First-principles data

Calculations on Hf3WN6 (space group P1) (no spin) with r2SCAN meta-GGA yield a theoretical min. direct gap of 1.93 eV. With HSE06 hybrid DFT, we obtain for hexagonal arsenic(V) fluoride (space group P63/mmc) a theoretical min. direct gap of 7.65 eV. Calculations on monoclinic Li5AsO (space group C2/m) with HSE06 hybrid DFT yield a theoretical min. direct gap of 2.24 eV and a theoretical electronic band gap E_g with SOC included of 2.07 eV. With HSE06+D3, we obtain for cubic Zn6SbAs3 (space group Ia-3) a theoretical min. direct gap of 0.52 eV, a ρ of 5.89 g/cm^3 and a decomposition energy (negative if stable) of 58 meV/atom. With HSE06 hybrid DFT, we obtain for orthorhombic CuNi3O4 (space group Cmmm) a theoretical min. direct gap of 3.10 eV, a ρ of 6.81 g/cm^3 and a decomposition energy (negative if stable) of 38 meV/atom. With HSE06 hybrid DFT, we obtain for triclinic Al4Si13O32 (space group P1) a theoretical min. direct gap of 6.71 eV. With r²SCAN+U, we obtain for orthorhombic copper(II) metasilicate (space group Pmma) a theoretical min. direct gap of 2.34 eV. In experiments on CuSiO3 (dehydrated dioptase, R-3), the band gap is 3.52 eV (powder, 300 K, UV-VIS reflectance). Calculations on monoclinic HfWO4 (space group P21/c) with HSE06 hybrid DFT yield a theoretical min. direct gap of 0.89 eV. Calculations on hexagonal Ca3FeO5 (space group P63/mmc) with HSE06 hybrid DFT yield a theoretical min. direct gap of 1.44 eV. With HSE06 hybrid DFT, we obtain for RaAu2S2 (space group I41/amd) a theoretical min. direct gap of 2.73 eV. Calculations on orthorhombic KLiO2 (space group Cmme) with HSE06 hybrid DFT yield a theoretical min. direct gap of 5.75 eV. Calculations on orthorhombic Na4CuO3 (space group Immm) with HSE06 hybrid DFT yield a theoretical min. direct gap of 2.28 eV, a ρ of 2.66 g/cm^3 and a decomposition energy (negative if stable) of 80 meV/atom. Calculations on Ba2GeO3 (space group P21/c) with r²SCAN+rVV10 yield a theoretical min. direct gap of 2.83 eV. Calculations on orthorhombic SrNbVO6 (space group P212121) with r²SCAN+rVV10 yield a theoretical min. direct gap of 2.73 eV. Calculations on kyanite (Al2SiO5) (space group P-1) with HSE06 hybrid DFT yield a theoretical min. direct gap of 7.83 eV, a ρ of 3.67 g/cm^3 and a decomposition energy (negative if stable) of 12 meV/atom. In the lab, it shows a band gap of 9.4 eV (kyanite, 300 K, normal-incidence specular reflectance) and a density of 3.68 g/cm³ (kyanite, 298 K). With HSE06 hybrid DFT, we obtain for LiBC2O6 (space group C2) a theoretical min. direct gap of 8.20 eV. With HSE06 hybrid DFT, we obtain for tetragonal stannic sulfide (space group P42/nmc) a theoretical min. direct gap of 2.05 eV. When SnS2 (CdI2 type, P-3m1) is measured, the smallest direct gap is 2.88 eV (single crystal, forbidden direct transitions, optical absorption). Calculations on joegoldsteinite (manganese thiochromite) with HSE06 hybrid DFT yield a theoretical min. direct gap of 2.58 eV. Calculations on monoclinic CuCoB2O5 (space group P21/c) with r²SCAN+U yield a theoretical min. direct gap of 1.30 eV. Calculations on tetragonal strontium hydride iodide (space group P4/nmm) with HSE06 hybrid DFT yield a theoretical min. direct gap of 4.46 eV. With HSE06 hybrid DFT, we obtain for triclinic Rb6As2TeSe3S4 (space group P-1) a theoretical min. direct gap of 2.50 eV, a ρ of 3.39 g/cm^3 and a decomposition energy (negative if stable) of 9 meV/atom. With r2SCAN meta-GGA, we obtain for rhombohedral KLaNiN2 (space group R-3m) a theoretical min. direct gap of 0.71 eV. Calculations on trigonal Be4P2Te (space group P3m1) with HSE06 hybrid DFT yield a theoretical min. direct gap of 2.05 eV.